Task: estimate the PBEsol result for monoclinic FeNiP2Br2 [Pm].
Answer: volume 16.7 Å³ per atom

Q: What does PBEsol give for CdSb-type ZnSb (at 8 GPa)?
A: The lattice constant a is 5.912 Å, the lattice constant b is 7.449 Å, the lattice constant c is 7.741 Å, the density is 7.292 g/cm³, the mean distance to the nearest neighbour is 2.541 Å and the shortest distance from Sb to its first shell of neighbours is 2.541 Å.
Experiment gives ZnSb (Pbca) at ambient pressure a density of 6.33 g/cm³ (300 K). Experiment gives ZnSb (orthorhombic ZnSb, Pbca) a = 6.162 Å (single crystal, 9 K, single-crystal XRD, on the paper's own axes).

Q: What does PBEsol give for Sr2HfMnO6 [P4/mmm] (-2.4% biaxial strain in the (001) plane) (remark: not the ground state)?
A: The largest spin moment on one atom is 2.628 μB, the energy relative to the unstrained cell is 19.74 meV/atom and the mean in-plane stress, positive in tension is -10.94 GPa.

Q: What does PBEsol give for a sheet of InCr3O4Cl4 (+1.5% biaxial strain in its plane) (remark: doubtful)?
A: The electron affinity is 4.74 eV.

Q: What does PBEsol give for monoclinic InNbO2Te2 [P21] (+2% uniaxial strain along [001], other dimensions held)?
A: The computed band gap is 0.37 eV.

Task: estimate the rev-vdW-DF2 result for orthorhombic Ba2BiTaO6 [Pmm2] (remark: doubtful).
Answer: hole mass (harmonic mean over directions) 1.131 m_e

Q: What does r²SCAN give for monoclinic Co2InSb [P21] (+0.75% uniaxial strain along [001])?
A: The lattice constant a is 4.952 Å, the lattice constant b is 4.937 Å, the lattice constant c is 5.055 Å, the density is 9.545 g/cm³, the mean distance to the nearest neighbour is 2.524 Å and the shortest distance from Co to its first shell of neighbours is 2.494 Å.

Q: What does LAK give for InAl3P2Sb2 [R3m]?
A: The hole mass (harmonic mean over directions) is 0.266 m_e.

Q: What does r²SCAN give for rhombohedral ordered RuGe0.25Si0.75 [R3] (-1.5% biaxial strain in the (0001) plane)?
A: The strain normal to the (0001) plane is 0.973 %.

Task: estimate the PBE result for GeSiS4 [I-4].
Answer: hole mass (harmonic mean over directions) 1.300 m_e, shear modulus (Hill average) 15.84 GPa, Young's modulus (Hill average) 38.23 GPa, elastic constant C11 42.59 GPa and elastic constant C12 -1.49 GPa

Task: estimate the PBEsol result for orthorhombic In4Al2B2Sb3As5 [Amm2] (remark: doubtful: it includes the strain energy of another functional's geometry).
Answer: formation energy 0.04 eV per atom

Task: estimate the LDA result for MoReS2Se2 [P3m1].
Answer: volume 17.8 Å³ per atom